GGA-PBE run on WCS in C2/m, monoclinic, pressure: 2.5 GPa finished: atomic volume = 12 Å^3/atom
r²SCAN run on HfTi3O8 in C2/m, monoclinic, uniaxial strain ε = -1.5% along [001] finished: atomic volume = 11 Å^3/atom
PBEsol+D3(BJ) run on wurtzite InN in P63mc finished: atomic volume = 15 Å^3/atom; vs lab value: volume 15.39 Å³/atom (diffraction)
PBE+D3(BJ) run on Sn2SSe3 in P-3m1, trigonal finished: atomic volume = 24 Å^3/atom
r²SCAN run on Ta2NbC3 in P-6, hexagonal finished: atomic volume = 12 Å^3/atom
GGA-PBEsol run on Ti3Co3Ge2Si in P-6, hexagonal, +0.75% isotropic strain within the (10-10) plane finished: atomic volume = 13 Å^3/atom
r²SCAN run on Ta3Ge4Si2 in C222, orthorhombic, uniaxial strain ε = -2% along [001] finished: atomic volume = 15 Å^3/atom
MACE-MPA-0 (machine-learned potential) run on SnCS4 in C2/m finished: atomic volume = 26 Å^3/atom
GGA-PBE run on NaBiF2Br2 in P4mm, tetragonal, +2% isotropic strain within the (001) plane finished: atomic volume = 20 Å^3/atom
GGA-PBEsol run on Ge2Si in I-4m2, -1% biaxial strain in the (110) plane finished: atomic volume = 22 Å^3/atom
GGA-PBE run on GaAlAs2 in P3m1, trigonal, P3m1 ordering, 17% unlike pairs finished: atomic volume = 24 Å^3/atom
SevenNet-l3i5 (machine-learned potential) run on tetragonal BaTiO3 in P4mm, tetragonal, uniaxial strain ε = +1.2% along [110] finished: atomic volume = 13 Å^3/atom; vs lab value: unstrained BaTiO3 (P4mm): volume 12.85 Å³/atom (diffraction)
SevenNet-l3i5 (machine-learned potential) run on KNaFeF4 in Amm2, orthorhombic finished: atomic volume = 16 Å^3/atom
PET-OMat-S+D3(BJ) (machine-learned potential) run on AlBN2 in Pmm2, orthorhombic, pressure: 4 GPa finished: atomic volume = 11 Å^3/atom
PBE+U run on EuRuIrP2 in P3221 finished: atomic volume = 18 Å^3/atom
GGA-PBEsol run on Hg2STe in P-4m2, tetragonal (remark: doubtful) finished: atomic volume = 30 Å^3/atom